Calculated properties

Q: What does WC give for ScInN2 [R-3m] (+1.5% biaxial strain in the (0001) plane)?
A: The volume per atom is 12 Å³/atom.

Q: What does PET-MAD-S 1.6+D3(BJ) (machine-learned potential) give for YInN2 [Cm] (+1.2% biaxial strain in the (010) plane)?
A: The strain energy E_s is 4.326 meV/atom and the ⟨σ_∥⟩ (tension positive) is 4.137 GPa.

Task: estimate the HSE03 result for MgGa2SiO6 [P-6m2] (external pressure of 3 GPa).
Answer: calculated E_gap 1.8 eV

Task: estimate the PBE+U result for BaScFe2O5 [P4/nmm].
Answer: a 5.492 Å and lattice parameter c 7.680 Å

Q: What does r2SCAN+D3(BJ) give for ordered PtSe1.5Te0.5 [P-3m1]?
A: The a is 3.821 Å, the lattice parameter c is 20.48 Å, the mass per unit volume is 9.680 g cm⁻³ and the average nearest-neighbor distance is 2.564 Å.

Q: What does GGA-PBE give for Hf6Co15Ni8 [Fm-3m]?
A: The heat of formation is -0.3 eV per atom.

Task: estimate the GGA-PBEsol result for barium metatitanate (BaTiO3) [Amm2].
Answer: a 3.961 Å, length of lattice vector b 5.684 Å, lattice parameter c 5.706 Å, mass per unit volume 6.028 g cm⁻³ and average nearest-neighbor distance 2.071 Å
Measurements on it find a = 3.981, b = 5.671, c = 5.69 Å (diffraction, on the paper's own axes). Measurements on BaTiO3 (tetragonal, P4mm) find a density of 6.08 g/cm³ (293 K).

Q: What does GGA-PBEsol give for TiCo6Ge6 [P6/mmm] (+1% biaxial strain in the (11-20) plane)?
A: The electronic density of states near the Fermi level (within about 0.4 eV) is 0.822 states/eV per atom, the strain energy E_s is 3.037 meV/atom and the ⟨σ_∥⟩ (tension positive) is 4.064 GPa.

Task: estimate the GGA-PBE result for B2 RuTa [Pm-3m].
Answer: electronic density of states near the Fermi level (within about 0.2 eV) 1.556 states/eV per atom and average v_F 3.011 10⁵ m/s

Q: What does GGA-PBE give for HfMn4Al8 [I4/mmm]?
A: The heat of formation is -0.3 eV per atom.

Task: estimate the GGA-PBEsol result for In2PSb [P3m1] (+1% biaxial strain in the (11-20) plane, other dimensions held).
Answer: strain energy E_s 2.181 meV/atom and ⟨σ_∥⟩ (tension positive) 1.158 GPa

Task: estimate the HSE result for Cs2CrS2 [Ibam].
Answer: largest local magnetic moment (spin contribution) 3.623 μ_B